| Formula | Space group | System | Functional | Remark | Result | observed |
|---|---|---|---|---|---|---|
| molybdenum cobalt nickel phosphide Mo2CoNiP2 | P-62m, hexagonal | [0001]–[1-100] shear strain: +1.5% | SevenNet-0 (machine-learned potential) | - | E_strain -1.143 meV/atom; shear stress component 0.558 GPa | - |
| Cd5Hg2SeTe6 | Imm2 | +2% biaxial strain in the (001) plane | r²SCAN | - | calculated electronic band gap 0.5 eV | - |
| strontium lead hafnium oxide SrPbHf2O6 | I-42m, tetragonal | - | r²SCAN | doubtful | conduction-band effective mass 0.47 m0 | - |
| strontium tantalum vanadium oxide SrTa2V2O11 | R-3m, rhombohedral | - | r²SCAN | - | magnetic moment per atom 0.0 μB per atom | - |
| zinc cadmium tin oxide ZnCdSn2O6 | R3, rhombohedral | +2.4% uniaxial strain parallel to [0001] | GGA-PBE | - | cell volume per atom 13 Å^3/atom | - |
| lanthanum yttrium gallium oxide LaYGa2O6 | P4/mmm, tetragonal | at p = 12 GPa | GGA-PBE | - | lattice constant a 5.380 Å; lattice parameter c 3.795 Å; density 7.004 g/cm^3; average nearest-neighbor distance 2.055 Å; min. Ga–1NN distance 1.898 Å; longest Ga bond length in the first coordination shell 1.902 Å | - |
| filled skutterudite LaFe4Sb12 | - | - | GGA-PBEsol | - | cell volume per atom 22 Å^3/atom | - |
| GeTaCSn | P3m1, trigonal | at p = 12 GPa | SCAN | - | density of electronic states g(E) within roughly 0.2 eV on either side of the Fermi level 0.593 states/eV per atom | - |
| tolbachite (CuCl2) | - | - | r2SCAN+rVV10 | - | magnetic moment per atom 0.0 μB per atom | - |
| aluminum arsenide Al4As3 | R-3m, rhombohedral | - | r²SCAN | - | calculated electronic band gap 0.0 eV | - |
| pyrite-type PdSe2 | - | -0.75% equibiaxial strain in (110) | LDA | - | cell volume per atom 19 Å^3/atom | unstrained PdSe2 (Pbca): volume 21.20 Å³/atom (diffraction) |
| intermetallic MoRu11 | R32, rhombohedral | +0.5% uniaxial strain parallel to [1-100] | PET-OMAD-S (machine-learned potential) | - | E_strain 0.474 meV/atom; uniaxial stress (tension positive) 2.248 GPa | - |
| gallium aluminum nitride Ga3AlN4 | P-43m, cubic | +1% uniaxial strain parallel to [111] | HSE06@PBE | - | calculated lowest direct bandgap 3.567 eV | Ga3AlN4 (alloy, P63mc): band gap 3.95 eV (film, 106 nm, 300 K, spectroscopic ellipsometry) |
| HfTaNb2N4 | Pmm2 | - | LDA | - | lattice constant a 2.975 Å; b 5.465 Å; lattice parameter c 5.156 Å; density 11.91 g/cm^3; average nearest-neighbor distance 2.179 Å; min. Nb–1NN distance 2.187 Å | - |
| potassium palladium fluoride K2PdF4 | I4/mmm, tetragonal | -3% equibiaxial strain in (001) | GGA-PBE | - | lattice constant a 4.255 Å; lattice parameter c 13.39 Å; density 3.571 g/cm^3; average nearest-neighbor distance 2.277 Å; min. K–1NN distance 2.614 Å; longest K bond length in the first coordination shell 3.019 Å | - |
| PbSi3C3Sn | Pmm2, orthorhombic | - | PET-OMAD-S (machine-learned potential) | without LO-TO splitting | ω_max(Γ) 747 1/cm | - |
| tungsten molybdenum silicide W2MoSi6 | C2/m, monoclinic | +0.75% equibiaxial strain in (001) | GGA-PBEsol | - | calculated electronic band gap 0.0 eV | - |
| intermetallic LiCaAgAl | F-43m, cubic | at p = 10 GPa | GGA-PBE | - | lowest q = 0 optical phonon frequency ν_opt (minus sign if imaginary) 159.7 1/cm | - |
| SnGeSTe | R3m, rhombohedral | -2.4% equibiaxial strain in (0001) | GGA-PBEsol | - | lowest q = 0 optical phonon frequency ν_opt (minus sign if imaginary) 72.22 1/cm | - |
| CaCr2SiO6 | C2, monoclinic | - | PBE+U | - | largest local spin magnetic moment μ_spin 2.990 Bohr magnetons | - |
| Tl3Br2I | P-6m2, hexagonal | +1% uniaxial strain parallel to [0001] | GGA-PBEsol | - | lattice constant a 4.507 Å; lattice parameter c 12.49 Å; density 6.802 g/cm^3; average nearest-neighbor distance 3.305 Å; min. Tl–1NN distance 3.277 Å; longest Tl bond length in the first coordination shell 3.427 Å | - |
| titanium tantalum carbide TiTaC2 | R3m, rhombohedral | -1% equibiaxial strain in (0001) | revPBE | - | density of electronic states g(E) within roughly 0.2 eV on either side of the Fermi level 0.360 states/eV per atom; avg. Fermi velocity vF 4.867 10⁵ m/s | - |
| cadmium phosphide CdP2 | Pna2_1, orthorhombic | - | PBE+D3(BJ) | doubtful: it includes the strain energy of another functional's geometry | E_form -0.1 eV per atom | - |
| K2TaNbO6 | Pm | - | GGA-PBEsol | - | cell volume per atom 13 Å^3/atom | - |
| zirconium niobium silicide ZrNbSi2 | Pmmm, orthorhombic | - | MACE-MPA-0 (machine-learned potential) | - | cell volume per atom 17 Å^3/atom | - |
| zirconium titanium nitride ZrTiN2 | R-3m, rhombohedral | - | GGA-PBEsol | - | lattice constant a 3.106 Å; lattice parameter c 15.15 Å; density 6.575 g/cm^3; average nearest-neighbor distance 2.169 Å; min. Zr–1NN distance 2.245 Å; longest Zr bond length in the first coordination shell 2.245 Å | - |
| magnesium tin oxide MgSnO2 | Pmm2, orthorhombic | - | HSE06@PBE | - | calculated lowest direct bandgap 2.190 eV | - |
| TiTa2Si6 | C222 | - | PET-OMAD-S (machine-learned potential) | - | cell volume per atom 14 Å^3/atom | - |
| Sb4Se3Te3 | Cm, monoclinic | - | PBE+D3(BJ) | doubtful: the gap is so narrow that the bands may be crossed or inverted | calculated lowest direct bandgap 0.100 eV | - |
| rubidium potassium chromium fluoride Rb2KCrF7 | P4/mbm, tetragonal | - | PBE+U | - | lattice constant a 8.236 Å; lattice parameter c 5.895 Å | - |
| indium gallium arsenide In5GaAs6 | Cm, monoclinic | - | HSE06 | - | calculated lowest direct bandgap 0.249 eV | - |
| praseodymium copper oxide Pr2CuO4 | I4/mmm, tetragonal | - | GGA-PBEsol | - | density of electronic states g(E) within roughly 0.2 eV on either side of the Fermi level 1.945 states/eV per atom; spin polarisation in the vicinity of the Fermi level 96.41 %; largest local spin magnetic moment μ_spin 1.684 Bohr magnetons | ordered moment 0.45 μB (single crystal, for Cu, 20 K, single-crystal neutron diffraction) |